Compound & Space group & Case & Theory & Remark & Result & expt. \\
\hline
SiC3 & R3m & +1.5% biaxial strain in the (0001) plane & DFT-PBEsol & - & average volume per atom 8.3 Å³/atom & - \\
Sn₂Si₃CGe₄ & No. 160 & - & DFT-r2SCAN & doubtful & density of electronic states g(E) within roughly 0.2 eV on either side of the Fermi level 0.098 states/eV per atom & - \\
Pd2Si & P63/mmc & at 6 GPa & DFT-r2SCAN & - & a-axis length 4.142 Å; lattice parameter c 5.538 Å; crystallographic density Dx 9.722 g/cm3; ⟨dNN⟩ 2.516 Å & Pd2Si (hexagonal, large cell, P-62m) at ambient pressure: density 9.46 g/cm³ \\
CdNiCl4 & C2/m & - & r2SCAN+rVV10 & doubtful & average electron effective mass 2.68 m_0 & - \\
Be₃ZnS₂Te₂ & No. 160 & - & DFT-PBE & - & C33 140.2 GPa; C44 36.83 GPa & - \\
HfMoCo₂Si₂ & No. 26 & - & SevenNet-0 (machine-learned potential) & - & average volume per atom 13.6 Å³/atom & - \\
D03 Fe₃Ge & - & - & PET-OMat-S (machine-learned potential) & - & average volume per atom 11.6 Å³/atom & Fe3Ge (P63/mmc): volume 12.21 Å³/atom (diffraction) \\
BaSrZrRuO₆ & No. 47 & - & DFT-r2SCAN & doubtful: it includes the strain energy of another functional's geometry & formation energy from the elements -2.83 eV per atom & - \\
WMo₃S₄Se₄ & No. 6 & +2% equibiaxial strain in (001) & rev-vdW-DF2 & - & harmonic mean of the directional hole effective masses 0.802 m_0; strain energy per atom 10.78 meV atom⁻¹; average in-plane stress (tensile positive) 4.521 GPa & - \\
InAlSb2 & R3m & -0.75% biaxial strain in the (0001) plane & DFT-PBEsol & - & average volume per atom 31.5 Å³/atom & - \\
K₂Zn₆O₇ & No. 136 & -1.5% equibiaxial strain in (100) & SevenNet-l3i5 (machine-learned potential) & - & strain energy per atom 0.989 meV atom⁻¹; average in-plane stress (tensile positive) -2.057 GPa & - \\
Sr₂MnCoO₆ & No. 123 & - & PET-OMat-S (machine-learned potential) & - & lowest ω_opt(Γ) (< 0 if imaginary) 107.6 cm^-1 & - \\
Y2CdSe4 & P3m1 & - & DFT-PBEsol & - & average volume per atom 32.7 Å³/atom & - \\
KCdSb & No. 129 & - & WC & - & calculated band gap 0.00 eV & - \\
CoPdNi & P3m1 & - & optB88-vdW & doubtful: it includes the strain energy of another functional's geometry & formation energy from the elements 0.11 eV per atom & - \\
SnSSe & - & sheet & DFT-PBE & without LO-TO splitting & highest Γ-point phonon frequency 311 cm^-1 & - \\
NiPd & Pm-3m & - & DFT (LDA) & doubtful; without LO-TO splitting & highest Γ-point phonon frequency 240 cm^-1 & - \\
WMoO6 & Amm2 & - & rVV10 & doubtful & lattice parameter c 14.35 Å & - \\
ordered Ge₂.₅Si₀.₅N₄ & No. 166 & - & DFT-PBE & - & harmonic mean of the directional hole effective masses 0.780 m_0 & - \\
CoPdMn & No. 164 & - & DFT-r2SCAN & not the ground state & density of electronic states g(E) within roughly 0.2 eV on either side of the Fermi level 0.845 states/eV per atom; electron spin polarization in an energy window around EF -48.76 %; maximum local spin moment 3.836 μ_B & - \\
LaYO3 & P3m1 & at 2.5 GPa & PET-OMat-S (machine-learned potential) & without LO-TO splitting & highest Γ-point phonon frequency 488 cm^-1 & - \\
Lu₂NiSi₄O₁₂ & No. 12 & - & PBE+U & - & maximum local spin moment 1.820 μ_B & - \\
CuCoNiAl3 & P3m1 & - & DFT-PBE & - & density of electronic states g(E) within roughly 0.2 eV on either side of the Fermi level 0.420 states/eV per atom & - \\
Sr2ZrTiO6 & Amm2 & at 6 GPa & DFT-PBEsol & doubtful & average electron effective mass 1.69 m_0 & - \\